According to rev-vdW-DF2, As2IrCoO6 (space group P4mm, no. 99) has a calculated band gap of 0.00 eV.

At the PET-OMAD-S (machine-learned potential) level, Nb2AsP (space group Imm2, no. 44) shows a volume of 16.4 Å³ per atom.

According to DFT-r2SCAN, SrCaTi2O6 (space group P4mm) has a volume of 11.8 Å³ per atom.

At the DFT-PBEsol level, InAl2F9 (space group P4/mmm) shows a volume of 14.0 Å³ per atom.

At the DFT (LDA) level, In3NP2 (space group P3m1, no. 156) shows a lowest optical phonon at the zone centre (negative if imaginary) of 44.76 cm⁻¹.

According to PBE0@PBE, BaSrSb4O12 (space group P2/m, no. 10) has a calculated smallest direct gap of 5.553 eV.

According to DFT-PBE, ZnGeSn2P4 (space group I-4) has a density of 4.287 g/cm³, a mean distance to the nearest neighbour of 2.459 Å, a lattice constant a of 6.069 Å, a lattice constant c of 10.50 Å and a mean distance from the Sn site to its 4 nearest neighbours of 2.622 Å.

At the DFT-PBE level, GaIn3N4 (space group Pm, no. 6) shows a density of 6.531 g/cm³, a mean distance to the nearest neighbour of 2.075 Å, a lattice constant a of 5.658 Å, a lattice constant b of 3.484 Å, a lattice constant c of 6.065 Å and a β of the conventional cell of 90.07 °.

At the SevenNet-0 (machine-learned potential) level, Rb2SrSnBr6 (space group P21/c, no. 14) shows a formation energy of -1.72 eV per atom.

According to DFT (LDA), Sn5Ge3O8 (space group Cm) (remark: doubtful: it includes the strain energy of another functional's geometry) has a formation energy of -1.30 eV per atom.

According to DFT-PBE, zinc-blende CdTe (space group F-43m) (+2.4% biaxial strain in the (001) plane) (remark: without LO-TO splitting) has a highest zone-center phonon frequency of 128 cm⁻¹. In the lab, unstrained CdTe (F-43m) shows a highest zone-centre phonon of 141 cm⁻¹ (Raman scattering).

At the DFT-PBEsol level, cubic BTO (space group Pm-3m, no. 221) (at 4 GPa, started as Pm-3m) shows a lattice constant a of 3.942 Å, a density of 6.322 g/cm³, a mean distance to the nearest neighbour of 2.134 Å and a shortest distance from Ti to another atom of 1.971 Å. Experimentally, BaTiO3 (cubic perovskite, Pm-3m) at ambient pressure has a = 4 Å (approximate) and a density of 6 g/cm³ (approximate).